compound & space group & case & functional & result & expt. \\
\hline
Ga$_{3}$AsSb$_{2}$ & Cm & - & GGA-PBEsol & lattice parameter along the a axis 6.109 Å; length of lattice vector b 5.383 Å; unit cell dimension c 7.971 Å; ρ 6.853 g/cm³; average nearest-neighbor distance ⟨d$_{NN}$⟩ 2.718 Å; lattice angle β of the conventional cell 102.7 ° & - \\
Ca3SiO & Imma & -3% biaxial strain in the (010) plane & r²SCAN & lattice parameter along the a axis 6.451 Å; length of lattice vector b 9.534 Å; unit cell dimension c 6.476 Å; ρ 2.740 g/cm³; average nearest-neighbor distance ⟨d$_{NN}$⟩ 2.464 Å; minimum first-shell distance around Si 3.054 Å & Ca3SiO (Imma): a = 6.668, b = 9.43, c = 6.668 Å (single crystal, 295 K, single-crystal XRD, on the paper's own axes) \\
VW$_{2}$Si$_{6}$ & Immm & under 12 GPa pressure & r²SCAN & lattice parameter along the a axis 3.132 Å; length of lattice vector b 7.681 Å; unit cell dimension c 9.363 Å; ρ 8.658 g/cm³; average nearest-neighbor distance ⟨d$_{NN}$⟩ 2.528 Å; minimum first-shell distance around Si 2.511 Å & - \\
MgSn$_{3}$O$_{4}$ & P4mm & under 0.5 GPa pressure & r2SCAN+D3(BJ) & lattice parameter along the a axis 3.818 Å; unit cell dimension c 9.308 Å; ρ 5.440 g/cm³; average nearest-neighbor distance ⟨d$_{NN}$⟩ 2.120 Å; minimum first-shell distance around Sn 2.192 Å; maximum distance from Sn to its first-shell neighbors 2.253 Å & - \\